DFT results

According to r²SCAN, Ba4SnSi2Ge9 (space group Cm) (remark: doubtful: it includes the strain energy of another functional's geometry) has an energy of mixing from Ba4Sn3Ge9 and Ba4Si3Ge9 in the Cm structure of 2.938 meV/atom. According to HSEsol, the hexagonal TaSi2(11-20) surface (5.6 Å slab) (remark: doubtful: it includes the strain energy of another functional's geometry) has a surface energy of 2.8 J/m². At the HSE06 level, TiNbMoCo (space group Imm2) shows a density of states within about 0.2 eV of the Fermi level of 0.707 states/eV per atom and a mean Fermi velocity of 4.497 10⁵ m/s. According to PBEsol, Al5As3PSb (space group Cm) (remark: doubtful) has a mean electronic relative permittivity of 9.950 and a long-wavelength refractive index (mean over directions) of 3.154. According to HSE06, a neutral oxygen vacancy (next to 1 Nb and 2 Ni) in NiNbO4 (space group I41md) (36 atoms per supercell) has a net spin moment of the cell of 8 μB. At the WC level, cubic double perovskite Sr2CrNbO6 (remark: not the ground state) shows a largest spin moment on one atom of 2.442 μB. According to HSE06, Hg substituting for In (site 1 of 2) in Pd12CuIn3 (space group P4/mmm) (1 in 6) has a density of states within about 0.4 eV of the Fermi level of 0.520 states/eV per atom. According to HSE06, 2H-YCuO2 has a lattice constant a of 3.527 Å, a lattice constant c of 11.38 Å, a density of 4.996 g/cm³, a mean distance to the nearest neighbour of 1.934 Å and a shortest distance between two atoms of 1.819 Å. As measured, it has a = 3.522, c = 11.42 Å (powder). At the r²SCAN level, WSSe (space group Pnma) (remark: doubtful) shows a mean electron effective mass of 0.53 electron masses. At the r²SCAN level, HfNb5C4 (space group C2/m) shows a shortest distance between two atoms of 2.185 Å. At the HSE06 level, a neutral Pb interstitial in Zr3PbO8 (space group I-42m) (24-atom cell, from the pure elements) shows a formation energy of 6.4 eV. According to HSE06, a neutral magnesium vacancy (next to 4 Ca and 4 La) in Ca3Mg4La (space group P4/mmm) (32 atoms per supercell) has a density of states within about 0.4 eV of the Fermi level of 0.787 states/eV per atom. According to r²SCAN, a (010) thin film of CuGeSiP3 (around 8 Å in thickness, indices relative to the ordered structure's axes, outermost P exchanged for As) has an electron affinity of 5.1 eV. According to MACE-MPA-0 (machine-learned potential), germanium on the silicon site in LiGaSi2O6 clinopyroxene (space group C2/c) (1 out of 8) has a substitution energy of 3.6 eV. According to r2SCAN+D3(BJ), the (100) surface of MgZn2Se3 (space group I-4m2) (6.1 Å film) has an electron affinity of 3.4 eV. According to HSE12, the In4AlN5(100) surface (space group I-4m2) (5.1 Å slab) (remark: doubtful: it includes the strain energy of another functional's geometry) has a surface energy of 1.7 J/m². According to r²SCAN, iodine on the tellurium site in FrRb3Te2 (space group P-4m2) (1 out of 8) has a lattice constant a of 6.209 Å, a lattice constant c of 8.794 Å, a mean distance from the doped site to its 8 nearest neighbours of 3.976 Å and a change in volume per atom of 2.544 %. At the r²SCAN level, a neutral C interstitial in Pt6AuIn (space group P4/mmm) (32-atom cell) shows a density of states within about 0.4 eV of the Fermi level of 0.761 states/eV per atom. At the LDA level, the Zr2Ti3Si4(010) surface (space group P21/c) (13.5 Å slab) shows a density of states within about 0.2 eV of the Fermi level of 0.765 states/eV per atom. At the HSE06 level, TiTaW2 (space group F-43m) shows a density of states within about 0.2 eV of the Fermi level of 0.930 states/eV per atom and a mean Fermi velocity of 6.072 10⁵ m/s. At the PBEsol level, a neutral titanium vacancy in Ti4Pd4Zn (space group I4/mmm) (27 atoms per supercell) shows a density of states within about 0.4 eV of the Fermi level of 0.933 states/eV per atom. According to OFR2, TiHfZr7 (space group P-6m2) has a volume of 22 Å³ per atom. At the r²SCAN level, TiMo11 (space group C2/m) shows a density of states within about 0.4 eV of the Fermi level of 0.532 states/eV per atom. At the r²SCAN level, nickel on the cobalt site (site 3 of 3) in TaCo3 (space group I4/mmm) (1 out of 24) shows a density of states within about 0.4 eV of the Fermi level of 1.055 states/eV per atom. At the LDA level, AgAuS2 (space group C2/m) shows a density of states within about 0.2 eV of the Fermi level of 0.110 states/eV per atom. According to MACE-MPA-0 (machine-learned potential), a neutral silver vacancy in Ag4SnSe5 (space group I4/m) (40-atom supercell, elemental reference states) has a formation energy of 0.5 eV. At the r²SCAN level, a neutral silicon self-interstitial in SnSi3C2Ge2 (space group Fmm2) (32 atoms per supercell) (remark: doubtful: the cells may differ in a second way, such as a distortion that only some of them made, so their differences needn't come from the stated change) shows a density of states within about 0.4 eV of the Fermi level of 0.179 states/eV per atom. At the PBEsol+DMFT level, WMn2Si (space group P4/mmm) shows a largest lasting moment of a d shell in the paramagnet of 0.097 μB and a largest instantaneous moment of a d shell of 1.806 μB. At the MACE-MPA-0 (machine-learned potential) level, neutral platinum on the aluminum site in ScPt6Al (space group P4/mmm) (32-atom supercell, elemental reference states) shows a formation energy of 3.0 eV. According to SevenNet-l3i5+D3(BJ) (machine-learned potential), MgY2F8 (space group C2/m) has a formation energy of -4.0 eV per atom. According to EAM (force field), Pt3Au (space group Pm-3m) has a volume of 16 Å³ per atom. According to r²SCAN, a neutral sulfur vacancy (6-fold site) in La6YS8 (space group I4/mmm) (30-atom supercell, elemental reference states) has a formation energy of 5.3 eV.